Calculated properties

MACE-MPA-0 (machine-learned potential) gives CoS (P63/mmc) an E_f of -0.23 eV atom⁻¹. Experimentally, CoS (α) has a formation enthalpy of -19.8 kcal/mol (298 K).
r²SCAN+D3(BJ) predicts that Sn2TaZrS8 (P2/m) has an E_f of -1.02 eV atom⁻¹.
r²SCAN+rVV10 predicts that Ni2PdWGe2 (P4mm) has an E_f of -0.11 eV atom⁻¹.
GGA-PBEsol gives AlCoPt (P-62m) an E_f of -0.40 eV atom⁻¹.
rev-vdW-DF2 predicts that HgPbS2 (P21/m) has an E_f of -0.31 eV atom⁻¹.
r²SCAN predicts that Hf5ZrS2 (C2) has an E_f of -0.72 eV atom⁻¹.
OFR2 gives Mo4C3 (R-3m) an E_f of -0.03 eV atom⁻¹.
OFR2 predicts that Sn2Ni4MgSr (R-3m) (remark: doubtful: it includes the strain energy of another functional's geometry) has an E_f of -0.23 eV atom⁻¹.
r²SCAN+D3(BJ) gives BiSeBr (P21/m) an E_f of -0.72 eV atom⁻¹.
r²SCAN+D3(BJ) gives GeTe (Pmma) an E_f of 0.02 eV atom⁻¹. Measurements on GeTe (R3m) find a formation enthalpy of -49.6 kJ/mol (at 298 K).
MACE-MPA-0 (machine-learned potential) gives Mg2SrP2O8 (P-3) an E_f of -2.89 eV atom⁻¹.
PET-OMat-S (machine-learned potential) gives ZnCd2MgTe4 (R3m) (30% unlike-species pairs, R3m ordering) an E_f of -0.56 eV atom⁻¹.